triclinic Cu(C$_2$SO$_4$F$_3$)$_2$·4H$_2$O in P-1, #2 by r2SCAN+rVV10 → volume per atom 10.4 A^3/atom [experiment: volume = 11.55 Å³/atom (293 K, diffraction)]
cubic F6 Mg1 Rb2 Sn1 in Fm-3m, #225 by DFT (r2SCAN) → volume per atom 16.6 A^3/atom
orthorhombic Ge2 Ni2 Pd1 in Immm, #71 by DFT (r2SCAN) → volume per atom 13.5 A^3/atom
orthorhombic Eu1 O4 Ru1 in Pbcn, #60 by DFT (r2SCAN) → volume per atom 13.5 A^3/atom
cubic Bi1 Dy1 Pt1 in F-43m, #216 by DFT (r2SCAN) → volume per atom 24.9 A^3/atom
filled skutterudite Co$_4$GaSb$_{12}$ by DFT (r2SCAN) → volume per atom 22.2 A^3/atom
Ti3NbB4 in Pm by DFT (r2SCAN) → volume per atom 10.8 A^3/atom
Sc3P2Te in P63/mmc by DFT (r2SCAN) → volume per atom 20.8 A^3/atom
tetragonal Fe6 Ir1 Rh1 in P4/mmm, #123 by DFT (r2SCAN) → volume per atom 12.7 A^3/atom
tetragonal Al1 Ga2 Mn5 in I4/mmm, #139 by DFT (r2SCAN) → volume per atom 14.0 A^3/atom
hexagonal Ga1 Sc1 Zr1 in P6$_3$/mmc, #194 by DFT (r2SCAN) → volume per atom 20.2 A^3/atom
In2SnS5 in P1 by r2SCAN+rVV10 → volume per atom 28.5 A^3/atom
monoclinic C$_{11}$H$_{14}$N$_2$O$_6$S in P2$_1$, #4 by r2SCAN+rVV10 → volume per atom 9.6 A^3/atom
tetragonal Ba2 Ga4 Ge1 Pd3 in P-4m2, #115 by DFT (r2SCAN) → volume per atom 21.5 A^3/atom
rhombohedral Li4 S8 Tm3 Y1 in R-3m, #166 by DFT (r2SCAN) → volume per atom 19.9 A^3/atom
tetragonal Ca2 Mg5 N2 P3 in I4/mmm, #139 by DFT (r2SCAN) → volume per atom 16.7 A^3/atom